formula	space group	case	theory	remark	result	lab value
ScAs	F-43m	-	DFT-r2SCAN	-	energy relative to the rocksalt structure 504.4 meV/atom	-
Zn2Cd4SeTe5	Pmm2	+0.8% biaxial strain in the (010) plane	DFT-PBEsol	-	hole mass (harmonic mean over directions) 0.141 m_e; energy relative to the unstrained cell 0.798 meV/atom; mean in-plane stress, positive in tension 0.616 GPa	-
α-quartz SiO2	P3121, no. 152	+1% biaxial strain in the (0001) plane	BKS (force field)	-	volume 12.9 Å³/atom	unstrained SiO2 (P3221): volume 13.03 Å³/atom (diffraction)
orthorhombic AgI	Cmcm, no. 63	-	DFT-r2SCAN	-	volume 29.0 Å³/atom	AgI (P6mm): volume 34.45 Å³/atom (diffraction)
cubic La5V2Ru3	I213, no. 199	-	DFT-PBE	-	magnetic moment 0.41 μB/atom	-
orthorhombic HfZrO4	Cmmm, no. 65	-1.6% uniaxial strain along [001]	DFT-PBEsol	-	static dielectric constant 28.9	Hf0.5Zr0.5O2 (ferroelectric orthorhombic, Pca21): static permittivity 40 (film, 10 nm, C-V measurement)
L12 PtFe3	-	-	EAM (force field)	without LO-TO splitting	highest zone-center phonon 262 cm-1	-
K2FBr	Amm2	at 8 GPa	DFT-PBEsol	-	density 3.374 g/cm³; mean distance to the nearest neighbour 2.549 Å; mean distance from the K site to its first shell of neighbours 2.971 Å	-
monoclinic MgZn3O4	Cm, no. 8	-	HSE06@PBE	-	calculated band gap 3.12 eV	Mg0.25Zn0.75O (alloy, wurtzite, P63mc): band gap 3.8 eV (film, 300 K, optical absorption)
hexagonal TaCrAlC	P63mc, no. 186	-	MACE-MPA-0 (machine-learned potential)	without LO-TO splitting	highest zone-center phonon 551 cm-1	-
rock-salt AlAs	-	-	DFT-PBEsol	-	density of states within about 0.2 eV of the Fermi level 0.396 states/eV per atom; mean Fermi velocity 7.587 10⁵ m/s; energy relative to the Pa-3 structure 77.38 meV/atom	-
CaTe	P63/mmc	-	vdW-DF-C09	-	volume 31.4 Å³/atom	CaTe (Fm-3m): volume 31.93 Å³/atom (diffraction)